orthorhombic CGeSi4 (010) (Imm2, #44) (film thickness 7.2 Å) was studied in GGA-PBEsol, where its γ_surf equals 1.15 J m-2.
monoclinic Ga4AlSb2As3 (Cm, #8) was studied in GGA-PBE, where its alloy formation enthalpy from the Imm2 parent compounds Ga4AlSb5 and Ga4AlAs5 equals 16.98 meV/atom.
α-CsPbI3 (Pm-3m, #221) was studied in GGA-PBE, where its electron effective mass equals 0.18 m₀.
Within DFT-LDA, B2 ScAg (Pm-3m, #221) is found to have a mean atomic volume of 18.7 A^3/atom. In the lab, it shows a volume of 19.86 Å³/atom (diffraction).